DFT results

Mg$_3$La$_3$Au$_2$In (P-62m, No. 189), (10-10) facet, slab thickness = 6.5 Å / PBEsol / electron work function 2.85 eV
Ga2S3 (Cmc21) / PET-OMAD-S+D3(BJ) (machine-learned potential) / volume per atom 18.9 A^3/atom; vs experiment: Ga2S3 (Cc): volume 21.34 Å³/atom (294 K, diffraction)
Hf3TaNb2C6 (C2/m), (010) surface, 9.6 Å film / r2SCAN+SOC / density of states N(E) averaged over approximately E$_F$ ± 0.2 eV 0.337 states/eV per atom
Co$_2$Ni$_8$Zn (C2/m, No. 12) / N12 / density of states N(E) averaged over approximately E$_F$ ± 0.4 eV 1.279 states/eV per atom / spin polarization near E$_F$ -55.67 % / maximum atom-resolved spin moment 1.608 μ_B
TiAl$_2$ (I4$_1$/amd, No. 141), point defect Sn$_{\mathrm{Ti}}$, 1 of 8 replaced / r2SCAN / density of states N(E) averaged over approximately E$_F$ ± 0.4 eV 0.489 states/eV per atom
Ba$_2$SnGe (Amm2, No. 38), (010) facet, slab thickness = 10.3 Å / HSE06 / calculated bandgap energy 0.00 eV
HfTiNi$_2$ (P2$_1$/m, No. 11), (010) facet, slab thickness = 5.9 Å / r2SCAN+rVV10 / surface energy σ 2.58 J/m^2
Mn2Cr3AlS8 (R-3m), neutral S vacancy (next to 1 Al, 2 Cr and 1 Mn), 28-atom cell, from the pure elements / HSE06 (remark: doubtful: it includes the strain energy of another functional's geometry) / formation energy E$_f$ 3.63 eV
NbVO$_4$ (Pmc2$_1$, No. 26) / r2SCAN (remark: doubtful: the cell and its end members may not have kept one structure) / ΔH$_{mix}$ relative to VO$_2$ (Pnma) and NbO$_2$ (Pnma) -130.0 meV atom⁻¹
CoGa$_2$Al$_6$ (Immm, No. 71) / HSE06 (remark: doubtful: it includes the strain energy of another functional's geometry) / formation energy from the elements -0.12 eV per atom
LaScFe$_2$O$_6$ (R3, No. 146) / r2SCAN+rVV10 / maximum atom-resolved spin moment 4.022 μ_B
Ta$_8$Rh$_2$GaSn (P422, No. 89) / r2SCAN / density of states N(E) averaged over approximately E$_F$ ± 0.4 eV 0.818 states/eV per atom
Co2NiCu2 (I4mm), (110) surface, 3.5 Å film / vdW-DF-cx / net spin moment 0.83 Bohr magnetons per atom
Na$_2$PdS$_2$ (Cmc2$_1$, No. 36), point defect Se$_{\mathrm{S}}$ (5-fold site), 1 of 20 replaced / r2SCAN+rVV10 / substitutional energy 0.29 eV
Ca$_4$Ir$_4$RuAu$_3$ (P2/m, No. 10) / PET-OMat-S (machine-learned potential) / polycrystalline shear modulus in the Voigt-Reuss-Hill approximation 46.18 GPa / polycrystalline Young's modulus (Hill) 122.6 GPa / maximum zone-centre vibrational frequency of the computational cell 224.8 cm⁻¹ / ΔH$_{mix}$ relative to CaIrAu (Imma) and CaIrRu (Imma) -11.45 meV atom⁻¹ / Poisson's ratio (Voigt–Reuss–Hill average) 0.327 / isotropic aggregate V$_P$ 3.924 km/s
Li$_4$Sr$_4$BiSb$_3$ (I4mm, No. 107) / r2SCAN / formation energy from the elements -1.10 eV per atom
Mg$_3$V$_2$O$_8$ (Cmce, No. 64), point defect Bi$_{\mathrm{Mg}}$ (site 2 of 2), 1 of 6 replaced / EV93 / net spin magnetisation per cell 0.994 μ_B / maximum atom-resolved spin moment 0.480 μ_B
Pt$_3$Ag$_2$Cu$_2$ (P-1, No. 2) / optB88-vdW / density of states N(E) averaged over approximately E$_F$ ± 0.4 eV 0.571 states/eV per atom
Pt$_2$GeSi (Pmma, No. 51), (100) facet, slab thickness = 4.9 Å / r2SCAN+rVV10 / density of states N(E) averaged over approximately E$_F$ ± 0.2 eV 0.169 states/eV per atom
KClF$_6$ (R-3, No. 148), (11-20) facet, slab thickness = 11.2 Å / PBEsol+D3(BJ) (remark: doubtful: it includes the strain energy of another functional's geometry) / surface energy σ 0.14 J/m^2
Ba$_2$Sc$_2$Au$_2$Te$_5$Se (Pm, No. 6) / r2SCAN / volume per atom 30.6 A^3/atom
CoGaGe, (110) film, about 10 Å thick (on the ordered crystal's own axes) / r2SCAN / density of states N(E) averaged over approximately E$_F$ ± 0.2 eV 0.629 states/eV per atom
Ga15Al9Se12P2S10 (Cm), close pair / r2SCAN+D3(BJ) / minimum distance between the two phosphorus atoms 2.345 Å
Co$_3$NiSe$_8$ (C2/m, No. 12) / r2SCAN+rVV10 / volume per atom 17.8 A^3/atom